NbTi2Hf2N5 (space group Cm), uniaxial strain ε = +1% along [001] by DFT (PBE) => computed bandgap 0.00 eV
germanium(IV) oxide (space group C2/c), under biaxial strain of +1% in the (001) plane by PET-OMAD-S (machine-learned potential) => elastic strain energy 0.664 meV per atom, average of the two in-plane principal stresses (tension taken as positive) 0.669 GPa
NbTaLi2O6 (space group R3), uniaxial strain ε = +3.6% along [0001] by DFT-LDA => reciprocal of the direction-averaged inverse hole effective mass 1.978 m_0, elastic strain energy 8.980 meV per atom, uniaxial normal stress (compression negative) 7.891 GPa
B2NSb (space group Cm) by DFT-LDA => computed bandgap 0.00 eV
SrPtSb (space group P-6m2), +0.75% biaxial strain in the (0001) plane by PBE+SOC => near-Fermi-level density of states (DOS, window half-width ≈ 0.2 eV) 0.492 states/eV per atom, Fermi-surface average of v_F 5.878 10⁵ m/s
NiAs-type magnesium telluride (space group P6_3/mmc), under biaxial strain of -2% in the (10-10) plane by HSE06@PBE => computed bandgap 1.41 eV [experiment: unstrained MgTe (phase not stated): band gap = 3.5 eV (approximate value)]
matlockite-type BaFCl, (001) plane strained biaxially by +2.4%, remaining dimensions unchanged by HSE06@PBE => computed bandgap 6.93 eV
fluorite-type CuAl2, under biaxial strain of +1.5% in the (001) plane by DFT (PBE) => computed bandgap 0.00 eV [experiment: unstrained CuAl2 (CuAl2 type, I4/mcm): band gap = 0 eV (a metal, no gap)]
yttrium monoaluminate (space group R-3c) by DFT-LDA => cell volume per atom 9.7 A^3/atom [experiment: YAlO3 (P63/mmc): volume = 12.34 Å³/atom (diffraction)]
hcp Al (space group P63/mmc), +1% biaxial strain in the (0001) plane by DFT (PBE) => lowest optical phonon frequency at Γ (imaginary shown as negative) 137.8 cm-1
Pt2MoSe6 (space group P-3m1) by rev-vdW-DF2 => computed bandgap 0.00 eV
PbCdPt (space group F-43m) by RPBE => near-Fermi-level density of states (DOS, window half-width ≈ 0.4 eV) 0.419 states/eV per atom
purple plague (gold dialuminide) (space group Fm-3m), uniaxial strain ε = +1.5% along [001] by r2SCAN meta-GGA => near-Fermi-level density of states (DOS, window half-width ≈ 0.2 eV) 0.294 states/eV per atom, Fermi-surface average of v_F 11.11 10⁵ m/s, elastic strain energy 0.987 meV per atom, uniaxial normal stress (compression negative) 1.111 GPa
GeSi3 (space group Fmm2) by DFT (PBEsol) (remark: doubtful: the gap is so narrow that the bands may be crossed or inverted) => computed direct band gap 0.271 eV
SnSiC2 (space group P3m1), P3m1 order with 12% unlike pairs by DFT (PBEsol) => mass density 5.421 g/cm3, nearest-neighbor distance averaged over all atoms 1.984 angstrom, cell parameter a 3.322 angstrom, length of lattice vector c 21.90 angstrom
Nb7Zr (space group P2/m), under biaxial strain of -0.75% in the (100) plane by ADP (force field) => cell volume per atom 18.1 A^3/atom
Ni6PtMn (space group P4/mmm) by r2SCAN meta-GGA (remark: doubtful: it includes the strain energy of another functional's geometry) => formation energy per atom -0.13 eV/atom
TaVH (space group Cm), -1% biaxial strain in the (001) plane by DFT (PBEsol) => computed bandgap 0.00 eV
ZrTiGe2S8 (space group Immm) by MACE-MPA-0 (machine-learned potential) => lowest optical phonon frequency at Γ (imaginary shown as negative) -39.51 cm-1
yttrium indate (space group R32) by MACE-MPA-0 (machine-learned potential) => elastic constant C44 56.27 GPa
SnGePb6 (space group P-42m), under biaxial strain of +0.75% in the (001) plane by DFT (PBEsol) => near-Fermi-level density of states (DOS, window half-width ≈ 0.2 eV) 0.261 states/eV per atom
Na4SiCS6 (space group C2) by DFT (PBE) => formation energy per atom -0.83 eV/atom
indium manganite (space group R3), at 4 GPa by DFT (PBE) => magnetic moment 0.20 μB per atom
ZB gallium monoarsenide, under biaxial strain of -0.75% in the (001) plane by rSCAN => computed direct band gap 0.956 eV [experiment: unstrained GaAs (sphalerite, F-43m): band gap = 1.43 eV (at Γ)]